Crystal; Symmetry; System; Theory; Remark; Result; experimental value
NbWSe4; P-6m2, no. 187; -; GFN1-xTB (tight binding); doubtful: it relaxed to a cell whose proportions differ from the given one's by over 8%; V/N 18 A^3/atom; -
GeTiO4; P63mc, no. 186; -; SevenNet-0 (machine-learned potential); -; energy relative to the P-6m2 ordering -11.71 meV per atom; -
GeHf3O8; P-4m2, no. 115; -; DFT (PBEsol); -; heat of formation -2.9 eV atom⁻¹; -
ordered PtGe0.5Si0.5; P21/m, no. 11; -; MACE-MPA-0 (machine-learned potential); -; compression modulus 171 GPa; -
HgZn3Se2Te2; Pmm2; +1% uniaxial strain along [100]; PET-MAD-S 1.6+D3(BJ) (machine-learned potential); -; "E_strain 0.511 meV per atom; uniaxial normal stress (compression negative) 0.605 GPa"; -
Pb2NiSe2Te; P3m1; -; DFT (PBEsol); -; DOS near EF (about ±0.2 eV) 0.529 states/eV per atom; -
YSc2AlN4; Cm, no. 8; under biaxial strain of -0.75% in the (100) plane; DFT (PBEsol); -; V/N 11 A^3/atom; -
In5AlP6; P-4m2, no. 115; at 1.5 GPa; DFT (PBEsol); without LO-TO splitting; top zone-centre optical mode 413 cm^-1; -
aluminium nitride; -; -; DFT (PBE); -; computed band gap 4.2 eV; band gap = 6.02 eV (wurtzite, 298 K)
lead metastannate; Amm2, no. 38; -; HSE06@PBE; -; computed band gap 2.1 eV; PbSnO3 (Fd-3m): band gap = 2.8 eV (powder, UV-vis diffuse reflectance)
ordered Hf0.25Zr0.5Ti0.25O2; Pmm2, no. 25; -; DFT-LDA; -; "lattice constant a 3.503 Å; unit-cell edge length b 7.011 Å; length of lattice vector c 5.096 Å; density 7.122 g/cm3; average distance from each atom to its closest neighbor 1.996 Å"; -
L12 LaTl3; -; -; SCAN; doubtful: it includes the strain energy of another functional's geometry; heat of formation -0.5 eV atom⁻¹; formation enthalpy = -43.27 kcal/mol (AuCu3 type, 298 K, DTA)